{"compound": "In8Te3Se3S2", "space_group": "P3m1", "system": "+2.4% uniaxial strain along [1-100], other dimensions held", "method": "HSE06@PBE", "remark": "doubtful: the gap is so narrow that the bands may be crossed or inverted", "theoretical E_gap [eV]": 0.1}
{"compound": "orthorhombic Al1 As3 Ga2", "space_group": "Imm2", "system": "biaxially strained by -1% in the (001) plane", "method": "GLLB-SC", "theoretical E_gap [eV]": 1.8}
{"compound": "perovskite magnesium metagermanate", "system": "uniaxial [001] strain of -3%", "method": "HSE06@PBE", "theoretical lowest direct bandgap [eV]": 4.873, "expt.": "unstrained MgGeO3 (Pbca): optical gap 5.68 eV (polycrystal, 295 K, diffuse reflectance)"}
{"compound": "B4 magnesium monoxide", "system": "biaxially strained by -1.5% in the (11-20) plane", "method": "vdW-DF", "lowest Γ-point phonon frequency excluding acoustic modes (imaginary reported as negative) [1/cm]": 189.7}
{"compound": "orthorhombic Au1 Pd5 Sn2", "space_group": "Amm2", "system": "at 8 gigapascals", "method": "SevenNet-0 (machine-learned potential)", "atomic volume [Å3/atom]": 16}
{"compound": "rhombohedral ordered MgIn0.5Ga1.5O4", "space_group": "R-3m", "method": "MACE-MPA-0 (machine-learned potential)", "elastic constant C44 [GPa]": 62.76, "ν_VRH": 0.301, "polycrystalline longitudinal sound velocity [km/s]": 6.865, "transverse sound velocity vt of the polycrystalline aggregate [km/s]": 3.666, "elastic Debye temperature θD [K]": 542.3}
{"compound": "rhombohedral ordered Sc0.5In0.5N", "space_group": "R-3m", "system": "biaxially strained by -1.6% in the (0001) plane", "method": "PW91", "E_strained − E_unstrained [meV/atom]": 8.380, "average in-plane stress (tensile positive) [GPa]": -6.994}
{"compound": "monoclinic Hf1 Ni1 Si4 Ti2", "space_group": "Pm", "system": "uniaxial [001] strain of -1.5%", "method": "PBEsol", "density of states within about 0.2 eV of the Fermi energy [states/eV per atom]": 0.493, "E_strained − E_unstrained [meV/atom]": 0.338, "uniaxial tensile stress (negative in compression) [GPa]": -0.632}